Formula  Space group  System  lab value  Functional  Result
La2Si3N4O3  P-421m  (100) slab, 11.7 Å thick film  -  DFT (r2SCAN)  EA 1.9 eV
boron phosphide  P-6m2  -  BP (F-43m): volume = 11.77 Å³/atom (diffraction)  DFT-LDA  average volume per atom 15 A^3/atom
Pd2LaGe2  I4/mmm  neutral V(Pd) defect, supercell of 25 atoms  -  r2SCAN+D3(BJ)  density of electronic states g(E) within roughly 0.4 eV on either side of the Fermi level 0.541 states/eV per atom
MnP-type nickel monosilicide  -  (010) slab, 8.4 Å thick film  NiSi (Pnma): work function = 4.82 eV  DFT (PBE)  WF 4.8 eV